wurtzite ZnSe (space group P63mc, no. 186) by r2SCAN => average κ_L at 300 K 18.02 W/m-K, basal-plane (⊥ c) lattice thermal conductivity at T = 300 K 17.84 W/m-K, directionally averaged lattice thermal conductivity at 300 K without isotope scattering 19.07 W/m-K; vs lab value: ZnSe (F-43m): thermal conductivity 0.2 W/(cm K), thermal conductivity 0.19 W/(cm K) (300 K, lattice part)
ZnAl2Se4 (space group I-42m, no. 121) by PET-OMat-S+D3(BJ) (machine-learned potential) => average κ_L at 300 K 8.655 W/m-K, basal-plane (⊥ c) lattice thermal conductivity at T = 300 K 9.411 W/m-K, lattice thermal conductivity parallel to c (300 K) 7.142 W/m-K, directionally averaged lattice thermal conductivity at 300 K without isotope scattering 9.046 W/m-K
2H-WS2 by PET-OMAD-S+D3(BJ) (machine-learned potential) => average κ_L at 300 K 128.3 W/m-K, basal-plane (⊥ c) lattice thermal conductivity at T = 300 K 188.9 W/m-K, lattice thermal conductivity parallel to c (300 K) 7.289 W/m-K, directionally averaged lattice thermal conductivity at 300 K without isotope scattering 171.0 W/m-K; vs lab value: thermal conductivity 53 W/(m K) (bilayer), thermal conductivity 124 W/(m K) (in the basal plane, 295 K), thermal conductivity 2.9 W/(m K) (along c, 295 K, frequency-domain thermoreflectance)
Al3P2As (space group C2/m, no. 12) by PET-OMAD-S (machine-learned potential) (remark: doubtful) => average κ_L at 300 K 21.06 W/m-K, directionally averaged lattice thermal conductivity at 300 K without isotope scattering 21.06 W/m-K
LiIrSe2 (space group P-3m1, no. 164) by r2SCAN => average κ_L at 300 K 10.05 W/m-K, basal-plane (⊥ c) lattice thermal conductivity at T = 300 K 14.19 W/m-K, lattice thermal conductivity parallel to c (300 K) 1.785 W/m-K, directionally averaged lattice thermal conductivity at 300 K without isotope scattering 10.29 W/m-K
AgHg2AlS4 (space group I-42m, no. 121) by r2SCAN (remark: doubtful: two programs disagree under PBEsol) => average κ_L at 300 K 0.564 W/m-K, basal-plane (⊥ c) lattice thermal conductivity at T = 300 K 0.604 W/m-K, lattice thermal conductivity parallel to c (300 K) 0.485 W/m-K, directionally averaged lattice thermal conductivity at 300 K without isotope scattering 0.565 W/m-K
NaLiAl2O4 (space group R-3m, no. 166), 1 + 1 superlattice by PBEsol (remark: doubtful: two programs disagree under PBEsol) => average κ_L at 300 K 17.70 W/m-K, directionally averaged lattice thermal conductivity at 300 K without isotope scattering 18.03 W/m-K
MgZnO2 (space group P-3m1, no. 164) by PET-OMat-S+D3(BJ) (machine-learned potential) => average κ_L at 300 K 6.757 W/m-K, basal-plane (⊥ c) lattice thermal conductivity at T = 300 K 7.488 W/m-K, lattice thermal conductivity parallel to c (300 K) 5.293 W/m-K, directionally averaged lattice thermal conductivity at 300 K without isotope scattering 6.887 W/m-K
wulfenite (PbMoO4) by PBEsol => average κ_L at 300 K 1.346 W/m-K, basal-plane (⊥ c) lattice thermal conductivity at T = 300 K 1.410 W/m-K, lattice thermal conductivity parallel to c (300 K) 1.218 W/m-K, directionally averaged lattice thermal conductivity at 300 K without isotope scattering 1.349 W/m-K; vs lab value: thermal conductivity 1.5 W/(m K) (295 K, quoted from Pinnow et al.), thermal conductivity 1.5 W/(m K) (along c)
zinc-blende BP (space group F-43m) by PBEsol => average κ_L at 300 K 502.2 W/m-K, directionally averaged lattice thermal conductivity at 300 K without isotope scattering 561.6 W/m-K; vs lab value: thermal conductivity 350 W/(m K) (300 K)
CuIn2AsS2 (space group I-4m2, no. 119) by r2SCAN (remark: doubtful) => average κ_L at 300 K 6.053 W/m-K, lattice thermal conductivity parallel to c (300 K) 4.705 W/m-K, directionally averaged lattice thermal conductivity at 300 K without isotope scattering 6.065 W/m-K
CaCd3F8 (space group Pm-3m, no. 221) by PET-OMAD-S (machine-learned potential) => average κ_L at 300 K 2.972 W/m-K, directionally averaged lattice thermal conductivity at 300 K without isotope scattering 2.977 W/m-K